Simulation summary

clausthalite (lead monoselenide), +3% uniaxial deformation along [110]; rev-vdW-DF2 (remark: without LO-TO splitting); highest Γ-point phonon frequency: 49 cm^-1; vs lab value: unstrained PbSe (Fm-3m): zone-centre TO phonon = 5.4 meV (far-infrared reflection)
YGaAlN3 [Imm2], +2.4% biaxial strain in the (001) plane; PBEsol; d_max from Y to its first coordination shell: 2.352 angstrom; strain perpendicular to the (001) plane: -1.059 %
Fe4CoPd5 [P4/mmm, #123]; PBEsol; mass per unit volume: 10.33 g/cm3; average nearest-neighbour interatomic distance: 2.638 angstrom; lattice constant a: 2.653 angstrom; cell length c: 18.61 angstrom; average nearest-neighbor distance at the 12-coordinate Pd site: 2.646 angstrom
TaNb3As2Bi2 [Cm, #8], -4.5% (010) biaxial strain; PBE; calculated band-gap energy: 0.00 eV
TaNbP2O10 [Pm, #6]; r²SCAN; mass per unit volume: 4.577 g/cm3; average nearest-neighbour interatomic distance: 1.692 angstrom; lattice constant a: 4.937 angstrom; unit-cell parameter b: 3.269 angstrom; cell length c: 11.25 angstrom; angle β between the conventional lattice vectors a and c: 97.94 degrees
ScC [Fm-3m], on the lattice of NbC; PET-MAD-S 1.6 (machine-learned potential); incompressibility: 226 GPa
MgCd3ZnTe5 [Cm, #8]; PBEsol; electron effective mass: 0.09 m_0
α-quartz SiO2 [P3121], -1.5% biaxial strain in the (0001) plane; non-SCC DFTB (tight binding); strain energy Es: 1.357 meV per atom; mean in-plane normal stress in the tension-positive convention: -1.218 GPa
ordered Hf0.5Zr0.5N [P4/mmm, #123]; PBE; θD from elastic constants: 556.9 K
SnBrI, two-dimensional (2D) nanosheet; GLLB-SC; calculated band-gap energy: 3.64 eV
SnSi5Ge6 [C2], +3% uniaxial strain along [010]; AM05 (remark: doubtful); electron effective mass: 0.26 m_0
anti-CdCl2-type cesium monoxide [R-3m, #166], -1.5% (0001) biaxial strain; PBEsol; atomic volume: 33.3 A^3/atom; vs lab value: unstrained Cs2O (R-3m): volume = 33.10 Å³/atom (diffraction)